PBEsol predicts that Al3PSb2 (I-4m2, No. 119) (+1.12% [001]/[100] shear strain) has a lowest zone-centre optic mode frequency (negative when imaginary) of 58.02 cm⁻¹, a directionally averaged lattice thermal conductivity κL at room temperature of 21.21 W/(m K), a κ_lat ⊥ c at room temperature of 24.23 W/(m K) and an average lattice thermal conductivity of the isotopically pure crystal at room temperature of 21.50 W/(m K). PBE gives BaClF (P4/nmm, No. 129) (with the lattice vectors of SrFCl) a computed VBM–CBM gap of 4.93 eV. PBEsol gives ordered Sc0.5Al0.5N (R3m, No. 160) (+1% uniaxial deformation along [1-100]) a mean atomic volume of 12.4 Å^3/atom. PET-OMAD-S (machine-learned potential) gives L12 Pt3Sn (12 GPa) a modulus of rigidity (Hill average) of 82.67 GPa, a Hill Young's modulus EH of 225.6 GPa, a single-crystal elastic constant C11 of 357.4 GPa, a single-crystal elastic constant C12 of 236.6 GPa, a single-crystal elastic constant C44 of 102.0 GPa and a Poisson's ratio νH in the Hill approximation of 0.364. PBEsol gives wurtzite CdSe (P63mc) (at 1 GPa) a computed VBM–CBM gap of 0.57 eV. Experiment gives CdSe (P63mc) at ambient pressure a band gap of 1.8 eV (295 K). r2SCAN predicts that ordered Sn0.25Si0.75 (P-4m2, No. 115) has a ΔEf of 0.13 eV atom⁻¹. LDA predicts that Al4AsP3 (P-4m2) has a me* of 0.31 m0. r2SCAN gives Ti3MoAl2N2 (P3m1) a mean atomic volume of 13.0 Å^3/atom. PBE+SOC predicts that Hf2Ge (I4/mcm) has a near-Fermi-level density of states (DOS, window half-width ≈ 0.2 eV) of 0.400 states/eV per atom. r2SCAN predicts that AuPt (P4/mmm, No. 123) has a mean atomic volume of 16.4 Å^3/atom. PBEsol predicts that Pb2HgTe3 (P-3m1) (remark: without LO-TO splitting) has a highest optical phonon frequency at Γ of 110 cm⁻¹. GFN1-xTB (tight binding) gives GeSi2 (I-4m2, No. 119) a mean atomic volume of 22.7 Å^3/atom. PET-OMAD-S (machine-learned potential) predicts that SrGa2 (strontium digallide) (P6/mmm, No. 191) (remark: without LO-TO splitting) has a highest optical phonon frequency at Γ of 223 cm⁻¹. PBE+D3(BJ) predicts that GaHSiSr (P3m1, No. 156) (biaxially strained by -1% in the (0001) plane) has a me* of 0.29 m0. PBEsol gives NbGa3 (I4/mmm) (-0.75% biaxial strain in the (001) plane) an εzz (z normal to the (001) plane) of 0.315 %. PBE+rVV10L predicts that 2H-tin disulfide (biaxially strained by -3% in the (0001) plane) has a me* of 0.42 m0. PBE+D3(BJ) gives InAlP2 (P-4m2) (+1.6% biaxial strain in the (100) plane) a harmonic mean of the directional hole effective masses of 0.255 m0, an E(ε) − E(0) of 5.418 meV atom⁻¹ and a mean in-plane stress σ∥ (positive = tensile) of 2.318 GPa. r2SCAN predicts that AsBMo2 (P-6m2, No. 187) has a computed VBM–CBM gap of 0.00 eV. PBEsol gives AlInMgO4 (R3m, No. 160) (remark: without LO-TO splitting) a highest optical phonon frequency at Γ of 703 cm⁻¹. PBE+D3(BJ) predicts that ordered Ge0.5Si0.5C (P-6m2, No. 187) (-1% uniaxial deformation along [1-100]) has a Poisson's ratio νH in the Hill approximation of 0.257. PBE predicts that rock-salt rubidium chloride (Fm-3m, No. 225) (0.5 GPa) has a modulus of rigidity (Hill average) of 8.16 GPa, a Hill Young's modulus EH of 21.06 GPa, a single-crystal elastic constant C11 of 38.22 GPa, a single-crystal elastic constant C12 of 6.07 GPa and a single-crystal elastic constant C44 of 4.99 GPa. When RbCl (Fm-3m) at ambient pressure is measured, the C11 is 36.4 GPa (295 K) and the C12 is 6.09 GPa (single crystal, 259 K). When RbCl (cubic, Fm-3m) at ambient pressure is measured, the Young's modulus is 21 GPa (polycrystal, 293 K). When RbCl (rock salt, Fm-3m) at ambient pressure is measured, the shear modulus is 7.75 GPa (298 K, Hill average of single-crystal elastic constants, ultrasonic pulse) and the C44 is 4.7 GPa (single crystal). PBEsol gives ordered ZnS0.5Se0.5 (P3m1, No. 156) a computed minimum direct band gap of 1.469 eV. PBEsol gives face-centered cubic hafnium a Debye temperature from elastic wave velocities of 223.8 K. Measurements on Hf (phase not stated) find a Debye temperature of 252 K (low-temperature limit, approximate). RPBE gives AlBAs2 (P3m1) a mean atomic volume of 19.1 Å^3/atom.